r²SCAN gives hexagonal Lu6MoSb2 [P-62m] a cell volume per atom of 25.9 Å3/atom. Experiment gives it a volume of 25.83 Å³/atom (diffraction). r²SCAN gives hexagonal Co7Ni [P-6m2] a net spin moment of 1.64 μ_B/atom. HSEsol predicts that orthorhombic Br3CdK [Pnma] has a calculated bandgap of 3.99 eV. r²SCAN gives perovskite-type BCeRh3 a calculated bandgap of 0.00 eV. Experimentally, BCeRh3 (Pm-3m) has a band gap of 0 eV (a metal, no gap).